DFT results

Compound, Symmetry, Functional, Remark, Result, experiment
GaLaGe, P-3m1, r2SCAN, -, calculated band-gap energy 0.00 eV, -
infinite-layer SrCuO2, P4/mmm, HSE06, -, calculated min. direct gap 2.69 eV, "SrCuO2 (Cmcm): optical gap = 1.42 eV (roughly, for light polarised along the Cu–O chains, at 300 K, by optical absorption and photoreflectance, on a single crystal)"
FeScH₃, Cmcm, r2SCAN, -, mass density 4.38 g/cc; energy relative to competing phases 103 meV/atom; cohesive energy 3.52 eV atom⁻¹; total DOS at the Fermi energy 0.07 per eV per atom, -
Tc₂LaNaO₆, R32, HSE06, -, calculated min. direct gap 2.70 eV, -
La2ZnAlI, P63mc, PBE, -, magnetic moment 0.00 μB per atom, -
Ba5As2Te2, C2/m, r2SCAN, -, mass density 4.27 g/cc; energy relative to competing phases 56 meV/atom; cohesive energy 3.91 eV atom⁻¹, -
MoNb₂K₂O₉, Pm, r2SCAN, -, calculated min. direct gap 2.49 eV, -
nickel tantalate, P4₂/mnm, r²SCAN+U, -, mass density 8.41 g/cc; energy relative to competing phases -34 meV/atom, -
AuKS₂, C2/c, HSEsol, -, volume 27.6 Å³/atom, -
Al₄CuCoNb, P4/mmm, r2SCAN, -, modulus of rigidity 95 GPa; Young's modulus E 234 GPa, -
Ta₇Mg₂H₁₁, Cm, r2SCAN, -, mass density 11.60 g/cc; energy relative to competing phases 24 meV/atom; cohesive energy 4.44 eV atom⁻¹; total DOS at the Fermi energy 0.17 per eV per atom, -
Nb₂SrBa₂O₈, P2₁/m, r2SCAN, -, magnetic moment 0.00 μB per atom, -
rock-salt baria, -, "r²SCAN, quasi-harmonic to first order", -, r2SCAN-calculated average linear thermal expansivity at T = 300 K 15.2 ppm/K; average linear thermal expansion coefficient from 300 to 1000 K calculated with r2SCAN 15.7 ppm/K; r2SCAN-calculated mean Grüneisen constant at 300 K 1.86; r2SCAN thermal pressure coefficient at 300 K 3.39 MPa/K, "linear thermal expansion coefficient = 17.8 10⁻⁶/K (mean), Grüneisen parameter = 1.555 (rock salt, 280 K)"
NiPrTeO₆, P2₁/c, r2SCAN, 4f levels left out, calculated min. direct gap 1.05 eV, -
germanium(II) fluoride, P4₁2₁2, r²SCAN+rVV10, -, heat of formation -2.20 eV atom⁻¹, GeF2 (P212121): formation enthalpy = -157.35 kcal/mol (298 K)
Ti₃Rb₄F₁₃, I-4m2, r²SCAN+U, -, heat of formation -3.44 eV atom⁻¹, -